With GGA-PBEsol, we obtain for Sc4IrCoFe2 (space group R-3m) a cell volume per atom of 15 Å³ per atom.
With GAM, we obtain for Ag3CrH6 (space group C2/m) a cell volume per atom of 11 Å³ per atom.
Calculations on UBC (space group Cmcm) (+1.6% (001) biaxial strain) with PBEsol+SOC yield a cell volume per atom of 12 Å³ per atom.
With GGA-PBEsol, we obtain for Ta5W3 (space group R32) (uniaxially strained by +2% along [0001]) a cell volume per atom of 17 Å³ per atom.
Calculations on CuAg3Zn2Si2S8 (space group P1) (-1% uniaxial strain along [010]) with r²SCAN yield a cell volume per atom of 20 Å³ per atom.
Calculations on IrAg2CuAl4 (space group P3m1) with r²SCAN-L yield a cell volume per atom of 16 Å³ per atom.
Calculations on Nb2CrFe3 (space group P63/mmc) (uniaxially strained by +2.4% along [0001]) with PET-OMat-S (machine-learned potential) yield a cell volume per atom of 13 Å³ per atom.
Calculations on MgLaNi2P2 (space group P-3m1) with OFR2 yield a cell volume per atom of 16 Å³ per atom.
Measurements on NaNCO (R3m) find a volume of 13.93 Å³/atom (diffraction). With GGA-PBEsol, we obtain for NaNCO (space group R3m) a cell volume per atom of 14 Å³ per atom.
Calculations on Sr2Ga2Bi (space group Cmmm) (+2% (001) biaxial strain) with GGA-PBEsol yield a cell volume per atom of 29 Å³ per atom.
Calculations on NaLi3Au4Br8 (space group R-3m) (+2.4% (0001) biaxial strain) with r²SCAN yield a cell volume per atom of 29 Å³ per atom.
Calculations on B8 BaO (-1.6% (11-20) biaxial strain) with GGA-PBEsol yield a cell volume per atom of 20 Å³ per atom.
With r²SCAN+rVV10, we obtain for WMoSeTe3 (space group P-6m2) a cell volume per atom of 24 Å³ per atom.
With MACE-MPA-0 (machine-learned potential), we obtain for Ir9Pt (space group P-6m2) a cell volume per atom of 15 Å³ per atom.
With PET-MAD-S 1.6 (machine-learned potential), we obtain for BaSrGa6AlIn (space group Imm2) (+2% (010) biaxial strain) a cell volume per atom of 23 Å³ per atom.
With PET-OMat-S (machine-learned potential), we obtain for CsErCdSe3 (space group Cmcm) a cell volume per atom of 33 Å³ per atom.
With mBEEF, we obtain for MgLuNi4 (space group F-43m) a cell volume per atom of 13 Å³ per atom.
With r²SCAN, we obtain for Mo2Al3 (space group I4/mmm) (at 1.5 GPa) a cell volume per atom of 15 Å³ per atom.
Calculations on CaNi2AlGa (space group I-4m2) with GGA-PBEsol yield a cell volume per atom of 16 Å³ per atom.
Calculations on Cr4CoNiB4 (space group Pmmm) (-1% (100) biaxial strain) with GGA-PBEsol yield a cell volume per atom of 8 Å³ per atom.
With PET-OMAD-S (machine-learned potential), we obtain for Au2In2Sb (space group P3m1) a cell volume per atom of 24 Å³ per atom.
Calculations on B6As5Sb (space group Cm) (+1% (001) biaxial strain) with GGA-PBEsol yield a cell volume per atom of 15 Å³ per atom.
With GGA-PBEsol, we obtain for VMnFeZn (space group F-43m) (remark: doubtful) a cell volume per atom of 12 Å³ per atom.
Measurements on unstrained MnCo2Sn (Fm-3m) find a volume of 13.57 Å³/atom (diffraction). Calculations on MnCo2Sn (space group Fm-3m) (+1% (111) biaxial strain) with MACE-MPA-0 (machine-learned potential) yield a cell volume per atom of 14 Å³ per atom.